ZrTiN2 in Cmmm, neutral Zr vacancy (site 1 of 2), 32-atom cell, from the pure elements by PBEsol (remark: doubtful) -> formation energy 3.36 eV
Na$_3$LiH$_4$ in No. 221 by PW91 -> transverse speed of sound in a polycrystal 4.138 km/s, elastic Debye temperature 577.1 K
rocksalt CdSe (110) surface, 4.0 Å film by PBE -> ionization potential 5.08 eV [expt.: CdSe (phase not stated): ionisation energy 6.62 eV (single crystal, (110) face, 1x1 surface)]
Li4InGa3Se8 in R3m by MACE-MPA-0+D3(BJ) (machine-learned potential) -> elastic constant C44 11.16 GPa, highest zone-centre vibration of the computed cell 440.6 cm⁻¹, energy of mixing from LiInSe2 and LiGaSe2 in the R3m structure 0.508 meV/atom, Poisson's ratio (Hill average) 0.334, longitudinal speed of sound in a polycrystal 3.588 km/s, transverse speed of sound in a polycrystal 1.793 km/s
In$_3$GaSe$_4$, Sn at the In position (site 3 of 3) in a sheet, 16.7% Sn by r2SCAN -> calculated widest gap near the Fermi level 1.415 eV, calculated gap between filled and empty levels 0.000 eV
hcp Ru in P63/mmc, (0001) surface, 12.9 Å film by PBE -> mean distance to the nearest neighbour 2.610 Å, distance between the film's outermost nuclei 10.56 Å, shortest distance between two atoms 2.585 Å
L10 NiFe in P4/mmm by r2SCAN -> magnetic moment 1.77 μB/atom [expt.: Fe0.5Ni0.5 (alloy, Fm-3m): saturation moment per atom 1.56 μB (single crystal, 300 K, disordered, volume magnetization)]
GeSi$_2$ in No. 12, neutral interstitial H, 36-atom cell, Si-rich by LDA (remark: doubtful: it includes the strain energy of another functional's geometry) -> formation energy 1.05 eV
W$_2$MoN$_3$ (11-20) surface in No. 187, 5.7 Å film by r2SCAN -> density of states within about 0.2 eV of the Fermi level 0.296 states/eV per atom
Hf2GeSiO8 in I-4 by r2SCAN+D3(BJ) -> hole mass (harmonic mean over directions) 1.479 m_e
rutile GeO$_2$ (001) surface in No. 136, 8.7 Å film by PBEsol -> ionization potential 7.07 eV
GaAlO$_3$ in No. 148 by MS2 -> calculated band gap 4.36 eV [expt.: GaAlO3 (alloy, R-3c): band gap 6.45 eV (film, XPS energy-loss onset)]
TiCrP in No. 189, Nb at the Cr position, 1 in 9 by PBEsol -> substitution energy 0.73 eV
WSiC2 in P63mc by r2SCAN+SOC -> calculated band gap 0.00 eV
SnTe$_2$ in No. 205 by LDA (remark: doubtful) -> density of states within about 0.4 eV of the Fermi level 0.559 states/eV per atom
half-Heusler TaFeSb by r2SCAN -> lattice constant a 5.917 Å, density 11.50 g/cm³, mean distance to the nearest neighbour 2.562 Å, mean distance from Sb to its 4 nearest neighbours 2.562 Å [expt.: a = 5.938 Å (cubic half-Heusler, ceramic, powder XRD)]
ZnSiN$_2$ in No. 156, S at the N position (next to 1 Si), 1 in 18 by PBEsol -> calculated widest gap near the Fermi level 0.614 eV, calculated gap between filled and empty levels 0.000 eV
Ba2OI2 in Ibam, P substituting for O, 1 in 10 by r2SCAN (remark: doubtful) -> largest spin moment on one atom 0.548 μB
Li3Ag5 in P3m1 by MACE-MPA-0 (machine-learned potential) -> shear modulus (Hill average) 15.48 GPa, Young's modulus (Hill average) 41.70 GPa, elastic constant C11 77.57 GPa, elastic constant C12 47.71 GPa, elastic constant C13 21.15 GPa, elastic constant C33 77.28 GPa
high-pressure rhombohedral KO$_3$Cl (11-20) surface, 11.4 Å film by PBEsol -> ionization potential 6.53 eV
Ge2BiSb3Te8 in Pm, sheet, 1 layer by rev-vdW-DF2 (remark: doubtful) -> electron affinity 4.40 eV
ecandrewsite (ZnTiO$_3$), (0001) slab, 18.4 Å film by PBEsol -> ionization potential 6.47 eV
MoRe$_3$S$_4$Te$_4$ in No. 160, Cl at the S position (next to 3 Re), 1 in 8 by PBEsol -> substitution energy 1.35 eV
Mg3ZnGe2O8 in P-3m1 by PBEsol -> elastic constant C44 54.37 GPa, highest zone-centre vibration of the computed cell 777.4 cm⁻¹, Poisson's ratio (Hill average) 0.326, longitudinal speed of sound in a polycrystal 6.456 km/s, transverse speed of sound in a polycrystal 3.283 km/s, elastic Debye temperature 492.4 K
Al$_2$AsBi (11-20) surface in No. 160, 8.6 Å film by HSE06 -> electron affinity 3.72 eV
LiBiTi$_2$O$_6$ in No. 146 by GW (G0W0@PBE) -> calculated band gap 3.98 eV
BaMgGe (100) surface in No. 129, 9.3 Å film by PBEsol -> mean distance to the nearest neighbour 2.935 Å, distance between the film's outermost nuclei 7.140 Å, shortest distance between two atoms 2.706 Å
ScHfAg2 in P4/mmm by LAK -> density of states within about 0.4 eV of the Fermi level 0.955 states/eV per atom
Cd$_4$P$_6$ICl in No. 5 by r2SCAN+rVV10 -> hole mass (harmonic mean over directions) 0.533 m_e
CsPbBrCl2 in P4/mmm by PET-OMAD-S (machine-learned potential) -> shear modulus (Hill average) 7.29 GPa, Young's modulus (Hill average) 19.69 GPa, highest zone-centre vibration of the computed cell 130.7 cm⁻¹, Poisson's ratio (Hill average) 0.351
orthorhombic FeB$_4$ (010) surface, 7.9 Å film by PBEsol (remark: doubtful) -> work function 5.83 eV
Zn$_4$Te$_3$Se in No. 215 by MACE-MPA-0 (machine-learned potential) -> transverse speed of sound in a polycrystal 1.997 km/s, elastic Debye temperature 218.2 K